First-principles data

Compound  Symmetry  System  Method  Remark  Result  measured
Zr2N2Te  P63/mmc  As substituting for Te, 1 in 6  PBEsol  -  ΔE<sub>sub</sub> 0.61 eV  -
Mg9InGa2  P4/mmm  Ge substituting for Ga, 1 in 8  HSE06  -  ΔE<sub>sub</sub> 0.05 eV  -
gallium aluminum nitride (GaAl<sub>2</sub>N<sub>3</sub>)  -  slab cut parallel to the (010) plane, about 14 Å thick ({110} on the underlying cubic axes), with B for the outermost Al  HSEsol  -  electron affinity (EA) 3.47 eV  -
orthorhombic lanthanum bismuth aluminum oxide (LaBiAl<sub>2</sub>O<sub>6</sub>)  Imm2  P-for-O substitution (P<sub>O</sub>) (site 2 of 3), 16.7% P  r2SCAN  doubtful  total spin moment m<sub>s</sub> of the cell 0.037 Bohr magnetons; max. atomic spin moment m<sub>s</sub> 0.019 Bohr magnetons  -
orthorhombic Ag2 Ge1 S3  Cmc2<sub>1</sub>  Bi-for-Ge substitution (Bi<sub>Ge</sub>), 1 in 6  r2SCAN  -  theoretical largest gap near E<sub>F</sub> 0.969 eV; theoretical E<sub>LUMO</sub> − E<sub>HOMO</sub> 0.000 eV  undoped Ag2 Ge1 S3 (Cmc21): band gap 1.98 eV (optical absorption edge)
monoclinic Cr-Pd-Au compound CrPd<sub>3</sub>Au<sub>2</sub>  C2/m  W-for-Cr substitution (W<sub>Cr</sub>), 1 in 6  r2SCAN  not the ground state; doubtful  ΔE<sub>sub</sub> 0.39 eV  -
rhombohedral Ni-Zn compound Ni<sub>4</sub>Zn  R-3m  -  r2SCAN  -  N(E) within ~0.2 eV of E<sub>F</sub> 1.046 states/eV per atom; spin polarization P close to the Fermi level -65.97 %; max. atomic spin moment m<sub>s</sub> 0.769 Bohr magnetons  -
orthorhombic Al1 Ba1 In1 Po4  I222  -  r2SCAN  -  transverse acoustic velocity v<sub>T</sub> in polycrystalline form 1.387 km s⁻¹; Debye temperature from elastic wave velocities 134.3 K  -
trigonal Mg-Pt-Ag compound Mg<sub>6</sub>PtAg<sub>2</sub>  P-3m1  (10-10) slab, 12.2 Å film  r²SCAN+SOC  doubtful: it includes the strain energy of another functional's geometry  surface energy 0.95 J m-2  -
monoclinic lithium manganese bromide (Li<sub>2</sub>MnBr<sub>5</sub>)  Cm  Ge-for-Mn substitution (Ge<sub>Mn</sub>), 1 in 4  PBEsol+DMFT  -  largest persistent d-electron local moment in the paramagnet 4.659 Bohr magnetons; largest instantaneous d-shell magnetic moment 4.697 Bohr magnetons  -
orthorhombic V-Rh-Pt compound VRh<sub>2</sub>Pt  Ama2  neutral Rh vacancy defect (Va<sub>Rh</sub>) (next to 2 Pt, 6 Rh and 4 V), 32-atom cell  vdW-DF3-opt2  -  N(E) within ~0.4 eV of E<sub>F</sub> 0.854 states/eV per atom  -
VMoSi  P-62m  -  BEEF-vdW  -  E<sub>f</sub> -0.37 eV atom⁻¹  -
rhombohedral Ca1 F1 N1 Sr1  R3m  -  optB86b-vdW  -  electron effective mass m* 0.38 m0  -
monoclinic magnesium lead sulfide (MgPbS<sub>2</sub>)  C2/m  (1 0 0) slab, 14.0 Å film  r2SCAN  -  surface energy 0.21 J m-2  -
ilmenite-type CaSnO3  -  substitutional Re impurity at the Sn site, 1 of 8 replaced  r²SCAN+D3(BJ)-ATM  -  total spin moment m<sub>s</sub> of the cell 3 Bohr magnetons; max. atomic spin moment m<sub>s</sub> 1.729 Bohr magnetons  -
hexagonal Bi1 Na3 Sb2 Sr3  P-62m  -  r²SCAN+D4  -  electron effective mass m* 0.16 m0  -
MgTaGe  -  (001) film, about 14 Å thick (on the ordered crystal's own axes), with Cd for the outermost Mg  PBEsol  -  N(E) within ~0.2 eV of E<sub>F</sub> 0.610 states/eV per atom  -
tetragonal Hf-Zr-Pt-Au compound Hf<sub>2</sub>Zr<sub>2</sub>PtAu<sub>3</sub>  I4mm  -  r2SCAN  -  K<sub>0</sub> 148 GPa  -
BiTeS  C2/m  (001) surface, 22.5 Å film  HSE06  -  electron affinity (EA) 4.19 eV  -
monoclinic sodium gold selenide (NaAuSe<sub>2</sub>)  P2<sub>1</sub>/c  (0 1 0) slab, 12.5 Å film  PET-OMAD-S (machine-learned potential)  -  surface energy 0.66 J m-2  -
tetragonal Ti-Nb-Al compound Ti<sub>2</sub>NbAl<sub>5</sub>  I4/mmm  -  PET-OMat-S (machine-learned potential)  -  G<sub>H</sub> 70.53 GPa; E<sub>Hill</sub> 176.5 GPa; C11 176.8 GPa; C12 80.41 GPa; C13 92.74 GPa; C33 180.2 GPa  -
tetragonal As4 Ge1 Hg2 Sn1  I-4  -  HSE12s  -  theoretical bandgap 0.00 eV  -
tetragonal indium gallium phosphide (InGa<sub>2</sub>P<sub>3</sub>)  P-4m2  neutral interstitial H (H<sub>i</sub>), 24-atom cell  vdW-DF2  -  theoretical largest gap near E<sub>F</sub> 0.659 eV; theoretical E<sub>LUMO</sub> − E<sub>HOMO</sub> 0.000 eV  -
Sn3SeTe2  P-3m1  (11-20) surface, 8.7 Å film  MACE-MPA-0 (machine-learned potential)  -  surface energy 0.17 J m-2  -
monoclinic C1 Ge5 Si3 Sn3  Cm  -  LDA  -  N(E) within ~0.4 eV of E<sub>F</sub> 0.058 states/eV per atom  -
hexagonal zirconium tin telluride (Zr<sub>3</sub>SnTe<sub>8</sub>)  P6<sub>3</sub>mc  neutral interstitial Ar (Ar<sub>i</sub>), 24-atom cell  MGGAC  -  N(E) within ~0.4 eV of E<sub>F</sub> 0.317 states/eV per atom  -
hexagonal Po1 Ti1  P6<sub>3</sub>/mmc  -  v2-sregTM  -  N(E) within ~0.4 eV of E<sub>F</sub> 0.814 states/eV per atom  -
monazite-type SrSeO<sub>4</sub>  -  (0 0 1) slab, 10.4 Å film  PBEsol+D3(BJ)  -  electron affinity (EA) 3.49 eV  -
cubic Ti-Ni compound Ti<sub>2</sub>Ni  Fd-3m  W-for-Ti substitution (W<sub>Ti</sub>) (6-fold site), 1 in 16  HSE06  -  N(E) within ~0.4 eV of E<sub>F</sub> 0.630 states/eV per atom  -
cubic Ag3 F1 O4 S1  P-43m  Cd-for-Ag substitution (Cd<sub>Ag</sub>), 1 in 12  MACE-MPA-0 (machine-learned potential)  -  ΔE<sub>sub</sub> -1.62 eV  -
monoclinic hafnium niobium carbide (HfNb<sub>2</sub>C<sub>2</sub>)  C2/m  W-for-Nb substitution (W<sub>Nb</sub>), 1 in 14  r2SCAN  -  a 5.411 Å; lattice constant b 9.866 Å; lattice parameter c 3.218 Å; avg. dopant–NN distance (4 neighbors) 2.136 Å; change in average atomic volume -0.598 %  -
Rb2KNbO4  I-42m, no. 121  neutral K on the Rb site, 40 atoms per supercell  DD-RSH-CAM  -  theoretical largest gap near E<sub>F</sub> 7.266 eV; theoretical E<sub>LUMO</sub> − E<sub>HOMO</sub> 7.266 eV  -